DFT results

[GGA-PBE] NiAgSi4 (P4/mmm), at 6 GPa: lattice constant a = 3.722 Å, lattice constant c = 6.579 Å, density = 5.082 g/cm³, mean distance to the nearest neighbour = 2.389 Å, mean distance from the Ag site to its 8 nearest neighbours = 2.640 Å
[GGA-PBE] GaAlP2 (P3m1), P3m1 order with 50% unlike pairs: lattice constant a = 3.884 Å, lattice constant c = 25.55 Å, density = 3.157 g/cm³, mean distance to the nearest neighbour = 2.381 Å
[GGA-PBEsol] beta-tridymite SiO2 (P63/mmc): lattice constant a = 5.259 Å, lattice constant c = 8.583 Å, density = 1.941 g/cm³, mean distance to the nearest neighbour = 1.610 Å, shortest distance from O to its first shell of neighbours = 1.610 Å, longest distance from O to its first shell of neighbours = 1.610 Å [experiment: a = 5.01, c = 8.18 Å (α-tridymite, hexagonal cell), density 2.2 g/cm³ (high tridymite, given as specific gravity)]
[GGA-PBEsol] Pd2Ni2GeSi3 (Pm), +0.5% biaxial strain in the (001) plane: lattice constant a = 5.421 Å, lattice constant b = 3.422 Å, lattice constant c = 5.875 Å, density = 7.422 g/cm³, mean distance to the nearest neighbour = 2.348 Å, shortest distance from Ge to its first shell of neighbours = 2.332 Å
[r²SCAN] CdCl2 (Pnnm): lattice constant a = 6.016 Å, lattice constant b = 6.361 Å, lattice constant c = 3.909 Å, density = 4.070 g/cm³, mean distance to the nearest neighbour = 2.621 Å, shortest distance from Cd to another atom = 2.621 Å [experiment: CdCl2 (R-3m): density 4.047 g/cm³ (298 K, specific gravity)]
[PBE+D3(BJ)] WSTe (P-3m1): lattice constant a = 3.321 Å, lattice constant c = 12.98 Å, density = 9.201 g/cm³, mean distance to the nearest neighbour = 2.523 Å, shortest distance from W to its first shell of neighbours = 2.427 Å, longest distance from W to its first shell of neighbours = 2.714 Å
[GGA-PBE] VNBr (Cmmm), at 6 GPa: lattice constant a = 6.306 Å, lattice constant b = 9.116 Å, lattice constant c = 3.024 Å, density = 5.535 g/cm³, mean distance to the nearest neighbour = 2.098 Å
[GGA-PBEsol] Sc3Al2N5 (R-3m): lattice constant a = 3.053 Å, lattice constant c = 37.34 Å, density = 4.278 g/cm³, mean distance to the nearest neighbour = 2.146 Å, shortest distance from Al to its first shell of neighbours = 2.089 Å, longest distance from Al to its first shell of neighbours = 2.110 Å
[GGA-PBEsol] SnSi3 (P3m1), at 2 GPa: lattice constant a = 3.980 Å, lattice constant c = 6.619 Å, density = 3.711 g/cm³, mean distance to the nearest neighbour = 2.399 Å, shortest distance from Sn to its first shell of neighbours = 2.505 Å, longest distance from Sn to its first shell of neighbours = 2.572 Å
[PBE+U] Na2FeS2O8 (C2/c): lattice constant a = 10.19 Å, lattice constant b = 8.173 Å, lattice constant c = 9.094 Å, β of the conventional cell = 118.4 °
[GGA-PBE] Rb2MnSe2 (Ibam), +1.2% biaxial strain in the (100) plane: lattice constant a = 7.293 Å, lattice constant b = 14.06 Å, lattice constant c = 6.778 Å, density = 3.668 g/cm³, mean distance to the nearest neighbour = 2.974 Å, shortest distance from Mn to its first shell of neighbours = 2.581 Å [experiment: Rb2MnSe2 (Ibam): a = 7.352, b = 13.711, c = 6.574 Å (diffraction, on the paper's own axes)]
[r²SCAN] Ta2Nb3As5 (C2/m), at 9 GPa: lattice constant a = 12.46 Å, lattice constant b = 3.378 Å, lattice constant c = 9.078 Å, density = 9.573 g/cm³, mean distance to the nearest neighbour = 2.540 Å, shortest distance from Ta to its first shell of neighbours = 2.479 Å
[GGA-PBEsol] TiGeSi2N4O2 (P1), -1% uniaxial strain along [010]: lattice constant a = 5.076 Å, lattice constant b = 5.435 Å, lattice constant c = 5.518 Å, density = 3.248 g/cm³, mean distance to the nearest neighbour = 1.710 Å, shortest distance from Ti to its first shell of neighbours = 1.807 Å
[GGA-PBE] Ga5AlN6 (Cm), at 7.5 GPa: lattice constant a = 11.65 Å, lattice constant b = 3.162 Å, lattice constant c = 7.512 Å, density = 5.717 g/cm³, mean distance to the nearest neighbour = 1.920 Å, shortest distance from Ga to its first shell of neighbours = 1.932 Å
[GGA-PBE] MgPdF4 (Cmmm), -1% biaxial strain in the (010) plane: lattice constant a = 6.675 Å, lattice constant b = 6.865 Å, lattice constant c = 3.349 Å, density = 4.474 g/cm³, mean distance to the nearest neighbour = 2.042 Å, shortest distance from F to its first shell of neighbours = 1.979 Å
[PBE+U] GdPt2Sn2 (P4/nmm): lattice constant a = 4.523 Å, lattice constant c = 11.00 Å
[GGA-PBE] Pb2MnHgO4 (P4/mmm), at 7.5 GPa: lattice constant a = 3.675 Å, lattice constant c = 9.159 Å, density = 9.851 g/cm³, mean distance to the nearest neighbour = 2.151 Å, shortest distance from Hg to its first shell of neighbours = 2.662 Å, longest distance from Hg to its first shell of neighbours = 2.662 Å
[r²SCAN] B82 Ni2In, at 2 GPa: lattice constant a = 4.252 Å, lattice constant c = 5.165 Å, density = 9.536 g/cm³, mean distance to the nearest neighbour = 2.497 Å, shortest distance from Ni to its first shell of neighbours = 2.455 Å, longest distance from Ni to its first shell of neighbours = 2.774 Å [experiment: Ni2In (NiAs type, P63/mmc) at ambient pressure: a = 4.18, c = 5.15 Å (composition may deviate from nominal)]
[GGA-PBEsol] HgS (P63mc), -2% uniaxial strain along [11-20]: lattice constant a = 4.173 Å, lattice constant c = 34.13 Å, density = 7.624 g/cm³, mean distance to the nearest neighbour = 2.540 Å, shortest distance from Hg to its first shell of neighbours = 2.538 Å, longest distance from Hg to its first shell of neighbours = 2.549 Å [experiment: unstrained HgS (phase not stated): density 8.1 g/cm³ (given as specific gravity)]
[GGA-PBEsol] matlockite (PbFCl): lattice constant a = 4.061 Å, lattice constant c = 7.185 Å, density = 7.332 g/cm³, mean distance to the nearest neighbour = 2.698 Å, shortest distance from Cl to its first shell of neighbours = 3.056 Å, longest distance from Cl to its first shell of neighbours = 3.565 Å [experiment: a = 4.106, c = 7.23 Å (matlockite, 299 K, X-ray diffraction), density 7.05 g/cm³ (matlockite)]
[GGA-PBEsol] K3TaNb2O9 (P4/mmm): lattice constant a = 3.987 Å, lattice constant c = 11.96 Å, density = 5.483 g/cm³, mean distance to the nearest neighbour = 2.157 Å, shortest distance from Nb to its first shell of neighbours = 1.992 Å, longest distance from Nb to its first shell of neighbours = 1.994 Å
[GGA-PBE] SnSiO4 (P-421m), -0.75% biaxial strain in the (001) plane: lattice constant a = 4.491 Å, lattice constant c = 6.001 Å, density = 5.783 g/cm³, mean distance to the nearest neighbour = 1.846 Å, shortest distance from Si to its first shell of neighbours = 1.808 Å, longest distance from Si to its first shell of neighbours = 1.885 Å
[GGA-PBE] PtPdAu6 (P4/mmm), -2.4% biaxial strain in the (001) plane: lattice constant a = 4.014 Å, lattice constant c = 8.505 Å, density = 17.97 g/cm³, mean distance to the nearest neighbour = 2.838 Å, shortest distance from Pt to its first shell of neighbours = 2.838 Å, longest distance from Pt to its first shell of neighbours = 2.929 Å
[r²SCAN] KH2PO3Te (Cm), +2.4% uniaxial strain along [010]: lattice constant a = 6.618 Å, lattice constant b = 6.601 Å, lattice constant c = 6.405 Å, density = 3.090 g/cm³, mean distance to the nearest neighbour = 1.551 Å, shortest distance from H to its first shell of neighbours = 1.015 Å
[r²SCAN] InAlP2 (R3m), -2.4% uniaxial strain along [11-20]: lattice constant a = 4.022 Å, lattice constant c = 39.69 Å, density = 3.713 g/cm³, mean distance to the nearest neighbour = 2.420 Å, shortest distance from Al to its first shell of neighbours = 2.355 Å, longest distance from Al to its first shell of neighbours = 2.434 Å
[r²SCAN] WMo3N2 (Pmm2): lattice constant a = 4.276 Å, lattice constant b = 4.277 Å, lattice constant c = 7.882 Å, density = 11.51 g/cm³, mean distance to the nearest neighbour = 2.096 Å
[GGA-PBE] Ba2PtAuAs2 (P-6m2), -0.75% biaxial strain in the (11-20) plane: lattice constant a = 4.441 Å, lattice constant c = 9.444 Å, density = 8.351 g/cm³, mean distance to the nearest neighbour = 2.848 Å, shortest distance from Pt to its first shell of neighbours = 2.563 Å, longest distance from Pt to its first shell of neighbours = 2.577 Å
[GGA-PBE] SnO2 (P6222), at 6 GPa: lattice constant a = 5.262 Å, density = 4.284 g/cm³, mean distance to the nearest neighbour = 1.936 Å, mean distance from the Sn site to its 4 nearest neighbours = 1.936 Å [experiment: SnO2 (cassiterite, P42/mnm) at ambient pressure: density 6.99 g/cm³ (gem-quality mineral)]
[GGA-PBEsol] TiW (Cmmm), -1% biaxial strain in the (001) plane: lattice constant a = 3.109 Å, lattice constant b = 4.474 Å, lattice constant c = 4.460 Å, density = 12.40 g/cm³, mean distance to the nearest neighbour = 2.718 Å, shortest distance from Ti to its first shell of neighbours = 2.718 Å
[GGA-PBE] brookite TiO2: lattice constant a = 5.179 Å, lattice constant b = 9.264 Å, lattice constant c = 5.505 Å, density = 4.017 g/cm³, mean distance to the nearest neighbour = 1.888 Å, shortest distance from O to its first shell of neighbours = 1.867 Å [experiment: a = 5.145, b = 9.184, c = 5.447 Å (diffraction, on the paper's own axes), density 4.14 g/cm³ (brookite)]
[GGA-PBEsol] SnGe9 (Imm2), +1.5% uniaxial strain along [100]: lattice constant a = 4.142 Å, lattice constant b = 20.39 Å, lattice constant c = 5.735 Å, density = 5.295 g/cm³, mean distance to the nearest neighbour = 2.479 Å, shortest distance from Ge to its first shell of neighbours = 2.463 Å
[GGA-PBEsol] CdZnTe2 (P3m1): lattice constant a = 4.419 Å, lattice constant c = 21.98 Å, density = 5.802 g/cm³, mean distance to the nearest neighbour = 2.696 Å